Simulation summary

## ZrSSe, isolated sheet
DFT (PBE) results
electron affinity (EA): 5.8 eV

## WMoSe2Te2 in P3m1, (0001) biaxial strain, ε = +3%
GW (G₀W₀@PBE) results
calculated band gap Eg: 0.7 eV

## gallium oxide in R3m
SevenNet-0 (machine-learned potential) results
mean atomic volume: 11 Å^3/atom
measured: Ga2O3 (C2/m): volume = 10.44 Å³/atom (273 K, diffraction)

## intermetallic ScTaAl2 in Pmn21, (001) biaxial strain, ε = -1%
DFT (PBE) results
electronic DOS in a window of about ±0.2 eV centered on the Fermi energy: 0.639 states/eV per atom

## MgCd3Se4 in Amm2
WC results
mean atomic volume: 28 Å^3/atom

## cesium rubidium fluoride (CsRbF2) in P4/mmm
AM05 results
heat of formation: -2.5 eV per atom

## hafnium germanate in I-4m2
DFT (PBE) results
heat of formation: -2.4 eV per atom

## CaTiAsBr in Pmm2
HSEsol results
maximum local spin moment: 1.557 μ_B